First-principles data

(010)-oriented ordered InAs0.4Sb0.6 surface (Cm), 9.0 Å thick layer | hybrid DFT (HSE06) | calculated direct band gap: 1.348 eV; vs experimental value: bulk InAs0.4Sb0.6 (alloy, F-43m): optical gap 0.1 eV (298 K, approximate composition of gap minimum; may be raised by Moss-Burstein shift, optical absorption)
NaCaClBr2 (Cmcm), (100) surface, 8.2 Å film | DFT (PBEsol) | calculated direct band gap: 3.623 eV
SnBa8Ge3P8 (P1) | PET-MAD-S 1.6 (machine-learned potential) | aggregate shear-wave velocity VS: 2.194 km s⁻¹ | elastic Debye temperature θD: 232.5 K
SnTi3 (Pm-3m), Nb_Sn center, sublattice concentration 1/8 | hybrid DFT (HSE06) | substitution energy E_sub: 1.3 eV
BaNi2Si, (100) film, about 10 Å thick, with La for the outermost Ba | hybrid DFT (HSE06) | work function φ: 3.5 eV
ZrMoTe4 (Cm), sheet, 2 layers | rev-vdW-DF2 (remark: doubtful: the average over energy may be far from the value at the Fermi level itself, and can even change the other way) | DOS within ~0.2 eV of EF: 0.664 states/eV per atom
ordered CdS0.4Se0.6 (Cm), Mg_Cd center (site 4 of 5), sublattice concentration 1/15 | DFT (r2SCAN) | lattice constant a: 7.365 Å | unit-cell parameter b: 4.252 Å | unit-cell parameter c: 17.57 Å | mean distance between the dopant and its 4 nearest neighbours: 2.520 Å | relative change in volume per atom: -0.660 %
(100)-oriented CuAuCaGe2 surface (I-4m2), 10.6 Å thick layer | DFT (LDA) (remark: doubtful: it includes the strain energy of another functional's geometry) | γ_surf: 1.3 J/m2
(11-20)-oriented Fe5Si surface (P-3m1), 3.9 Å thick layer | HSE12s | calculated energy gap: 0.0 eV
Ga5PSb4 (Imm2), (010) surface, 10.6 Å film | hybrid DFT (HSE06) | average nearest-neighbor distance ⟨dNN⟩: 2.532 Å | slab thickness d between the centres of the outermost atoms: 8.870 Å | minimum distance between any two atoms: 2.403 Å
ilmenite lithium metaniobate | evGW0@r2SCAN | calculated max. energy gap near EF: 6.316 eV | calculated occupied-unoccupied gap: 6.316 eV; vs experimental value: LiNbO3 (R3c): optical gap 3.81 eV (optical absorption)
ordered In0.5Ga0.5Te, Ni_In center in a sheet, sublattice concentration 1/9 | HISS (remark: doubtful) | net spin magnetic moment per cell: 3 Bohr magnetons
NbTi2HfN4 (Cmmm), Se_N center (next to 2 Hf, 2 Nb and 2 Ti), sublattice concentration 1/16 | r2SCAN+SOC | DOS within ~0.4 eV of EF: 0.355 states/eV per atom
TiHf2C3 (P-3m1), Si_C center (site 3 of 4), sublattice concentration 1/24 | DFT (PBEsol) | substitution energy E_sub: 3.4 eV
CdPb2O2Cl2 (C2/m) | optB88-vdW | directionally averaged hole effective mass (harmonic mean): 1.413 m₀
(100)-oriented InCo2Nb2 surface (P4/mbm), 3.5 Å thick layer | r2SCAN+rVV10 | work function φ: 4.2 eV
ZrPt3TeSe7 (P3m1), S_Se center (site 7 of 7), sublattice concentration 1/21 | r2SCAN+D3(BJ) | lattice constant a: 3.766 Å | unit-cell parameter c: 22.16 Å | mean distance between the dopant and its 3 nearest neighbours: 2.432 Å | relative change in volume per atom: -0.537 %
(110)-oriented Ni4TiMg3 surface (P4/mmm), 6.3 Å thick layer | HISS | DOS within ~0.2 eV of EF: 0.418 states/eV per atom
ZnMgSi2Sb2As2 (C2) | DFT (r2SCAN) | mean atomic volume: 26 Å3/atom
MoTiW2Se8 (Pmm2), v_Se[0] center (next to 2 Ti and 1 W), 24-atom supercell | r2SCAN+rVV10 | mean outward relaxation of the nearest neighbours around the defect: 0.242 Å | largest displacement magnitude among host-lattice atoms: 0.488 Å
Ga3InSc4N8 (P3m1), v_N[0] center (site 8 of 8), 48-atom supercell | DFT (r2SCAN) | net spin magnetic moment per cell: 1 Bohr magnetons | maximum site-projected spin moment: 0.072 Bohr magnetons
SnFrAs (P63mc) | hybrid DFT (HSE06) | me*: 0.24 m₀
(110)-oriented RuWTaTi surface (P4mm), 17.7 Å thick layer | r2SCAN+rVV10 | DOS within ~0.2 eV of EF: 0.738 states/eV per atom
Al4TaTi (Cmcm) | DFT (PBEsol) | mean atomic volume: 16 Å3/atom